First-principles data

Compound, Symmetry, System, Functional, Remark, ω_max(Γ) [cm⁻¹], observed
SnGe2SiO8, "Cmmm, no. 65", "uniaxial ε_[100] = -1.5%, ε_⊥ = 0", GGA-PBEsol, without LO-TO splitting, 847, -
K2NiF4-type Ca2SiO4, -, -, GGA-PBEsol, without LO-TO splitting, 743, -
W3NbGeSi7, "Imm2, no. 44", -, SevenNet-0 (machine-learned potential), without LO-TO splitting, 334, -
cubic KCdF3, "Pm-3m, no. 221", -, GGA-PBE, without LO-TO splitting, 400, -
CuZnO2, "R-3m, no. 166", -, GGA-PBEsol, without LO-TO splitting, 448, -
Mo2S2SeTe, "P3m1, no. 156", +1% isotropic strain within the (0001) plane, r2SCAN+rVV10, without LO-TO splitting, 430, -
rhombohedral perovskite LaAlO3, -, -, GGA-PBEsol, without LO-TO splitting, 755, -
YAlN2, "P3m1, no. 156", -, SevenNet-0 (machine-learned potential), without LO-TO splitting, 667, -
β-PbO2, P42/mnm, -, r²SCAN, without LO-TO splitting, 637, highest zone-centre phonon 653 cm⁻¹ (Raman)
CoSe, "P6_3/mmc, no. 194", under 1.5 GPa, GGA-PBE, without LO-TO splitting, 228, -
ordered CdS0.5Se0.5, "P-6m2, no. 187", -1.2% isotropic strain within the (0001) plane, GGA-PBEsol, without LO-TO splitting, 217, -
hexagonal-diamond Ge, "P6_3/mmc, no. 194", -, AM05, without LO-TO splitting, 286, "highest zone-centre phonon 299 cm⁻¹ (4-layer polytype, powder, Raman)"
willemite-II Si3N4, -, uniaxial strain ε = -1% along [111], PET-OMAD-S (machine-learned potential), without LO-TO splitting, 920, "unstrained Si3N4 (beta, P63/m): highest zone-centre phonon 1045 cm⁻¹ (ceramic, 300 K, micro-Raman)"
Pb3HfZr2O9, "Cmmm, no. 65", -, MACE-MPA-0 (machine-learned potential), without LO-TO splitting, 777, -
GaAl2As3, "P3m1, no. 156", +1.2% isotropic strain within the (0001) plane, r²SCAN, without LO-TO splitting, 374, -
Fe3Sn, "Fm-3m, no. 225", -, GGA-PBE, without LO-TO splitting, 242, -
LiGe3P3, Pmc21, -, SevenNet-l3i5 (machine-learned potential), without LO-TO splitting, 366, -
zinc-blende Sn0.5Ge0.5, -, -1.5% isotropic strain within the (001) plane, PET-OMAD-S (machine-learned potential), without LO-TO splitting, 232, -
Ag2WO4, "Fd-3m, no. 227", constrained to the Na2WO4 lattice, GGA-PBEsol, without LO-TO splitting, 889, "unstrained Ag2WO4 (Fd-3m): highest zone-centre phonon 912 cm⁻¹ (powder, micro-Raman)"
Tl3NbSe4, "I-43m, no. 217", -, GGA-PBEsol, without LO-TO splitting, 313, -
GaBP2, "Ima2, no. 46", -, GGA-PBEsol, without LO-TO splitting, 718, -
ZrSi5N8, "Pm, no. 6", -, PET-OMat-S (machine-learned potential), without LO-TO splitting, 1069, -
SnSi2, I-4m2, -, r²SCAN, without LO-TO splitting, 444, -
MnPdCoCu5, "Pmm2, no. 25", -, PET-OMat-S (machine-learned potential), without LO-TO splitting, 254, -
IrCo3GeSi3, "R3, no. 146", under 7.5 GPa, SevenNet-l3i5 (machine-learned potential), without LO-TO splitting, 416, -
IrSi, Pm-3m, at 1.5 GPa, r²SCAN, without LO-TO splitting, 188, -
C15 YAl2, -, -, PET-MAD-S 1.6 (machine-learned potential), without LO-TO splitting, 363, -
AgTiCo6C2, P4/mmm, -, MACE-MPA-0 (machine-learned potential), without LO-TO splitting, 610, -
β-SiC, -, -2% isotropic strain within the (001) plane, PBE+D3, without LO-TO splitting, 813, "unstrained SiC (3C (zinc blende), F-43m): highest zone-centre phonon 797.5 cm⁻¹ (292 K, FTIR reflectance)"
NaO, Immm, -3.6% biaxial strain in the (010) plane, GGA-PBE, without LO-TO splitting, 834, "unstrained NaO (P-62m): highest zone-centre phonon 794 cm⁻¹ (powder, Raman)"
FeIr6Pt, "P4/mmm, no. 123", -, MACE-MPA-0 (machine-learned potential), without LO-TO splitting, 196, -
ordered GaSe0.5S0.5, -, nanosheet, PBE+D3, without LO-TO splitting, 331, -